DFT results

At the HSE06@PBE level, NaLiNb2O6 [R3] shows a theoretical minimum direct band gap of 5.166 eV.
At the HSE level, rhombohedral bismuth selenide [R-3m] shows a theoretical minimum direct band gap of 0.561 eV. In experiments on Bi2Se3 (R-3m), the band gap is 0.22 eV (rhombohedral tetradymite, 10 K, luminescence).
At the GGA-PBE level, LiNbO2 [P63/mmc] (at 4.5 GPa) shows a theoretical minimum direct band gap of 1.683 eV.
At the HSE06@PBE level, hafnium oxide [P42/nmc] (at 2.5 GPa) shows a theoretical minimum direct band gap of 6.553 eV. Measurements on HfO2 (monoclinic, P21/c) at ambient pressure find a smallest direct gap of 5.61 eV (powder, 300 K, diffuse reflectance).
According to HSE06@PBE, ZnAl2ZrN4 [Pm] has a theoretical minimum direct band gap of 3.819 eV.
According to rev-vdW-DF2, Ge4SSe3 [Pm] (+1% biaxial strain in the (001) plane) has a theoretical minimum direct band gap of 1.032 eV.
At the GGA-PBEsol level, ScYAl2N4 [P2/m] shows a theoretical minimum direct band gap of 0.627 eV.
According to GGA-PBE, Pb3SnTi2O9 [P-3m1] has a theoretical minimum direct band gap of 2.564 eV.
According to GW (G₀W₀@PBEsol), lanthanum yttrium oxide [P3m1] has a theoretical minimum direct band gap of 6.139 eV.
At the vdW-DF-cx level, CdHgSSe [Pmm2] (biaxially strained by +1.2% in the (001) plane) (remark: doubtful: the gap is so narrow that the bands may be crossed or inverted) shows a theoretical minimum direct band gap of 0.073 eV.
According to PBE0@PBE, Cs2SnGeCl6 [Pm] has a theoretical minimum direct band gap of 5.197 eV.
According to BLYP, PZT 50/50 [P4mm] (biaxially strained by +2.4% in the (001) plane) has a theoretical minimum direct band gap of 1.966 eV.